First-principles data

Q: What does WC give for ordered Sn$_{0.1}$Ge$_{0.1}$Si$_{0.8}$ (Imm2)?
A: The theoretical band gap E$_g$ is 0.18 eV.

Q: What does mBJ give for Al$_2$InGaN$_4$ (C2/m) (in the ScInAl$_2$N$_4$ lattice)?
A: The theoretical band gap E$_g$ is 3.04 eV.

Q: What does DFT-LDA give for Hg$_9$BeMg$_2$S$_6$Te$_6$ (Cm)?
A: The theoretical band gap E$_g$ is 0.00 eV.

Q: What does HSE06 hybrid DFT give for Cu$_2$GeSe$_3$ (copper germanium selenide) (Cc) (ε_[100] = +1%, uniaxial)?
A: The theoretical band gap E$_g$ is 0.40 eV.
In the lab, unstrained Cu2GeSe3 (Cc) shows a band gap of 0.81 eV (300 K, optical absorption edge).

Q: What does HSE06@PBE give for ordered Zn$_{0.5}$Hg$_{0.5}$S (P3m1) (under 2 GPa pressure)?
A: The theoretical band gap E$_g$ is 1.45 eV.

Q: What does vdW-DF-C09 give for Ir3Au5 (P4/mmm)?
A: The theoretical band gap E$_g$ is 0.00 eV.

Q: What does HISS give for Al$_3$S$_4$ (P$\bar{4}$3m)?
A: The theoretical band gap E$_g$ is 0.00 eV.

Task: estimate the HSE06 hybrid DFT result for In$_2$Co (Fddd).
Answer: theoretical band gap E$_g$ 0.00 eV

Task: estimate the DFT-LDA result for NiCo$_5$Al$_2$ (I4/mmm).
Answer: theoretical band gap E$_g$ 0.00 eV

Task: estimate the HSEsol result for SrIn$_2$O$_4$ (strontium indate) (Ama2).
Answer: theoretical band gap E$_g$ 2.69 eV
As measured, SrIn2O4 (orthorhombic, Pnma) has a band gap of 3.67 eV (powder, diffuse reflectance).

Q: What does DFT (PBEsol) give for EuCu4P3 (P4/mmm)?
A: The theoretical band gap E$_g$ is 0.00 eV.

Q: What does r2SCAN+D3(BJ) give for Mo$_2$WS$_2$Se$_4$ (Cm)?
A: The theoretical band gap E$_g$ is 1.05 eV.

Task: estimate the HSE06 hybrid DFT result for Nb10Mo (C2/m) (at 6 GPa).
Answer: theoretical band gap E$_g$ 0.00 eV

Q: What does DFT-LDA give for Sn$_3$Cu$_7$Au$_2$ (P3m1)?
A: The theoretical band gap E$_g$ is 0.00 eV.

Task: estimate the mBJ result for orthorhombic magnesium silicon nitride (ε_[001] = +0.8%, uniaxial).
Answer: theoretical band gap E$_g$ 5.53 eV
Measurements on unstrained MgSiN2 (Pna21) find a band gap of 5.6 eV (X-ray emission and absorption).

Task: estimate the HSE06 hybrid DFT result for Sn$_4$Ti$_2$SrBaO$_{12}$ (I4mm) (-2% (001) biaxial strain).
Answer: theoretical band gap E$_g$ 2.25 eV

Task: estimate the vdW-DF-cx result for C$_5$H$_7$N$_{11}$O$_6$ (P$\bar{1}$).
Answer: theoretical band gap E$_g$ 1.72 eV

Q: What does HSE06 hybrid DFT give for InAl2AsSb2 (Cm)?
A: The theoretical band gap E$_g$ is 1.19 eV.

Task: estimate the HSE06 hybrid DFT result for MnWAs (P4/nmm) (remark: not the ground state).
Answer: theoretical band gap E$_g$ 0.00 eV

Task: estimate the r2SCAN meta-GGA result for Sn$_3$O$_4$ (tritin tetroxide) (Pbam).
Answer: theoretical band gap E$_g$ 1.24 eV
When Sn3O4 (phase not stated) is measured, the optical gap is 2.73 eV (microwave-hydrothermal flower-like microspheres).

Task: estimate the r2SCAN+D3(BJ) result for Hf3PtSe8 (P-3m1).
Answer: theoretical band gap E$_g$ 0.52 eV

Task: estimate the r2SCAN meta-GGA result for V$_5$Te$_4$ (I4/m) (+1.5% shear, axes [001] and [110]) (remark: doubtful).
Answer: theoretical band gap E$_g$ 0.00 eV

Q: What does DFT (PBEsol) give for YLa$_7$O$_{12}$ (Pm)?
A: The theoretical band gap E$_g$ is 2.24 eV.

Task: estimate the DFT (PBEsol) result for CuNiTi (Cmcm) (in the TiRhCu lattice).
Answer: theoretical band gap E$_g$ 0.00 eV